According to r²SCAN+U, bismuth cobalt technetium oxide (Bi2CoTcO6) (space group C2/c) has a max. atomic moment of 2.60 μ_B, a net magnetization of 0.00 T and an energy of the lowest non-ferromagnetic order relative to the ferromagnetic state of -31 meV per magnetic atom.
According to r2SCAN, the Mn-Be compound MnBe2 (space group P63/mmc) has a max. atomic moment of 3.08 μ_B, a net magnetization of 0.00 T, a spin polarization ratio at the Fermi energy (absolute value) of 0.00 % and an energy of the lowest non-ferromagnetic order relative to the ferromagnetic state of -226 meV per magnetic atom.
According to r2SCAN, calcium ruthenium oxide (CaRu2O6) (space group P-31m) has a max. atomic moment of 1.43 μ_B, a net magnetization of 0.00 T and an energy of the lowest non-ferromagnetic order relative to the ferromagnetic state of -159 meV per magnetic atom.
At the r²SCAN+rVV10 level, Ca8Mn15NiSb16 (space group Cm) (remark: the magnetic order is undecided) shows a max. atomic moment of 4.20 μ_B, a net magnetization of 0.07 T, a spin polarization ratio at the Fermi energy (absolute value) of 23 % and an energy of the lowest non-ferromagnetic order relative to the ferromagnetic state of -196 meV per magnetic atom.
According to r2SCAN, the Fe-Zn compound Fe2Zn (space group P-3m1) has a max. atomic moment of 2.88 μ_B, a net magnetization of 1.70 T, a spin polarization ratio at the Fermi energy (absolute value) of 58 % and an energy of the lowest non-ferromagnetic order relative to the ferromagnetic state of 7 meV per magnetic atom.
According to r2SCAN, the Mn-Co compound Mn5Co (space group Cmmm) has a max. atomic moment of 3.63 μ_B, a net magnetization of 0.00 T and a spin polarization ratio at the Fermi energy (absolute value) of 0.00 %.
According to r2SCAN, Ba24Sn7RuO40 (space group C2) (remark: the magnetic order is undecided) has a max. atomic moment of 0.96 μ_B, a net magnetization of 0.02 T and an energy of the lowest non-ferromagnetic order relative to the ferromagnetic state of 0.0 meV per magnetic atom.
At the r²SCAN+rVV10 level, the La-Pb-Sn compound La5Pb2Sn2 (space group Cmce) (remark: the magnetic order is undecided) shows a max. atomic moment of 0.12 μ_B, a net magnetization of 0.03 T and a spin polarization ratio at the Fermi energy (absolute value) of 46 %.
At the r²SCAN+U+rVV10 level, tapiolite-(Mn) (MnTa2O6) shows a max. atomic moment of 4.18 μ_B, a net magnetization of 0.00 T and an energy of the lowest non-ferromagnetic order relative to the ferromagnetic state of -5 meV per magnetic atom.
According to r2SCAN, the Eu-Au compound Eu3Au (space group Pnma) has a max. atomic moment of 6.96 μ_B, a net magnetization of 1.93 T, a spin polarization ratio at the Fermi energy (absolute value) of 53 % and an energy of the lowest non-ferromagnetic order relative to the ferromagnetic state of 49 meV per magnetic atom.
According to r²SCAN+U, calcium nickel tungsten oxide (Ca2NiWO6) (space group P21/c) has a max. atomic moment of 1.71 μ_B, a net magnetization of 0.00 T and an energy of the lowest non-ferromagnetic order relative to the ferromagnetic state of -10 meV per magnetic atom. Experiment gives it an ordered moment of 1.94 μB (for Ni, at 10 K, by neutron diffraction, on a powder).
At the r2SCAN level, ruthenium tantalum oxide (RuTaO4) (space group C2/m) (remark: the magnetic order is undecided) shows a max. atomic moment of 0.60 μ_B, a net magnetization of 0.00 T, a spin polarization ratio at the Fermi energy (absolute value) of 0.00 % and an energy of the lowest non-ferromagnetic order relative to the ferromagnetic state of -2 meV per magnetic atom.
According to r2SCAN, eta-carbide Mo3Ni3C (remark: the magnetic order is undecided) has a max. atomic moment of 0.20 μ_B, a net magnetization of 0.10 T, a spin polarization ratio at the Fermi energy (absolute value) of 15 % and an energy of the lowest non-ferromagnetic order relative to the ferromagnetic state of 1 meV per magnetic atom.
According to PBEsol, FeGe2 (space group I4/mcm) has a max. atomic moment of 1.28 μ_B, a net magnetization of 0.00 T, a spin polarization ratio at the Fermi energy (absolute value) of 0.00 % and an energy of the lowest non-ferromagnetic order relative to the ferromagnetic state of -23 meV per magnetic atom. Experimentally, FeGe2 (I4/mcm) has an ordered moment of 1.2 μB (for Fe).
At the r2SCAN level, Ba3V2O3S4 (space group P63) (remark: the magnetic order is undecided) shows a max. atomic moment of 1.75 μ_B, a net magnetization of 0.09 T and an energy of the lowest non-ferromagnetic order relative to the ferromagnetic state of 0.0 meV per magnetic atom.
At the r2SCAN level, Lu2In (space group P63/mmc) (remark: the magnetic order is undecided) shows a max. atomic moment of 0.13 μ_B, a net magnetization of 0.06 T, a spin polarization ratio at the Fermi energy (absolute value) of 36 % and an energy of the lowest non-ferromagnetic order relative to the ferromagnetic state of 1 meV per magnetic atom.
According to r²SCAN+rVV10, Ti5Bi (space group P21/m) (remark: the magnetic order is undecided) has a max. atomic moment of 0.91 μ_B, a net magnetization of 0.17 T and a spin polarization ratio at the Fermi energy (absolute value) of 0.00 %.
According to r²SCAN+U+rVV10, TlFeMo2O8 (space group Pnma) has a max. atomic moment of 4.02 μ_B, a net magnetization of 0.00 T and an energy of the lowest non-ferromagnetic order relative to the ferromagnetic state of -3 meV per magnetic atom.
According to r2SCAN, LiCuIrO4 (space group Imma) has a max. atomic moment of 0.67 μ_B, a net magnetization of 0.15 T and a spin polarization ratio at the Fermi energy (absolute value) of 94 %.
At the r²SCAN+U+rVV10 level, Cu2VO3(AsO4) (space group Cc) shows a max. atomic moment of 0.73 μ_B, a net magnetization of 0.00 T and an energy of the lowest non-ferromagnetic order relative to the ferromagnetic state of -5 meV per magnetic atom.
According to r2SCAN, La2Mn2O3Se2 (space group I4/mmm) has a max. atomic moment of 3.92 μ_B, a net magnetization of 0.00 T and an energy of the lowest non-ferromagnetic order relative to the ferromagnetic state of -172 meV per magnetic atom. Experiment gives it an ordered moment of 4.147 μB (for Mn, 6 K, neutron powder diffraction).
At the HSE06 level, iron niobium oxide (FeNbO4) (space group C2/m) shows a max. atomic moment of 3.97 μ_B, a net magnetization of 0.00 T and an energy of the lowest non-ferromagnetic order relative to the ferromagnetic state of -77 meV per magnetic atom.
At the r2SCAN level, V4Pt2CN (space group P-3m1) (remark: the magnetic order is undecided) shows a max. atomic moment of 0.38 μ_B, a net magnetization of 0.00 T, a spin polarization ratio at the Fermi energy (absolute value) of 0.00 % and an energy of the lowest non-ferromagnetic order relative to the ferromagnetic state of -1 meV per magnetic atom.
At the r2SCAN level, ytterbium vanadium oxide (YbV4O8) (space group P21/c) shows a max. atomic moment of 1.36 μ_B, a net magnetization of 0.50 T and an energy of the lowest non-ferromagnetic order relative to the ferromagnetic state of -14 meV per magnetic atom.
At the r2SCAN level, Ti4FeSb2 (space group I4/mcm) shows a max. atomic moment of 1.75 μ_B, a net magnetization of 0.00 T, a spin polarization ratio at the Fermi energy (absolute value) of 0.00 % and an energy of the lowest non-ferromagnetic order relative to the ferromagnetic state of -31 meV per magnetic atom.
At the r²SCAN+rVV10 level, Cu16Mg8RhGe7Te32 (space group I-42m) (remark: the magnetic order is undecided) shows a max. atomic moment of 0.44 μ_B, a net magnetization of 0.01 T and an energy of the lowest non-ferromagnetic order relative to the ferromagnetic state of 0.0 meV per magnetic atom.
At the r²SCANh level, Sc7Al24SbN32 (space group Cmm2) (remark: the magnetic order is undecided) shows a max. atomic moment of 0.24 μ_B and a net magnetization of 0.03 T.
According to r2SCAN, FeRh5Ga4 (space group P4/mmm) has a max. atomic moment of 3.40 μ_B, a net magnetization of 0.00 T, a spin polarization ratio at the Fermi energy (absolute value) of 0.00 % and an energy of the lowest non-ferromagnetic order relative to the ferromagnetic state of -6 meV per magnetic atom.
At the r2SCAN level, aluminum ruthenium oxide (AlRu2O6) (space group P321) (remark: the magnetic order is undecided) shows a max. atomic moment of 1.23 μ_B, a net magnetization of 0.00 T, a spin polarization ratio at the Fermi energy (absolute value) of 0.00 % and an energy of the lowest non-ferromagnetic order relative to the ferromagnetic state of -123 meV per magnetic atom.
According to BEEF-vdW, MgVSi2O6 (space group C2/c) has a max. atomic moment of 2.19 μ_B, a net magnetization of 0.00 T and an energy of the lowest non-ferromagnetic order relative to the ferromagnetic state of -95 meV per magnetic atom.
According to r2SCAN, strontium iridium oxide (Sr3Ir2O7) (space group P2/c) has a max. atomic moment of 0.35 μ_B, a net magnetization of 0.00 T and an energy of the lowest non-ferromagnetic order relative to the ferromagnetic state of -3 meV per magnetic atom. When Sr3Ir2O7 (bilayer Ruddlesden-Popper, Ccce) is measured, the ordered moment is 0.35 μB (single crystal, for Ir, single-crystal neutron diffraction).
According to r2SCAN, manganese nickel silicide (Mn2Ni5Si) (space group Pbam) has a max. atomic moment of 3.60 μ_B, a net magnetization of 1.30 T, a spin polarization ratio at the Fermi energy (absolute value) of 16 % and an energy of the lowest non-ferromagnetic order relative to the ferromagnetic state of 39 meV per magnetic atom.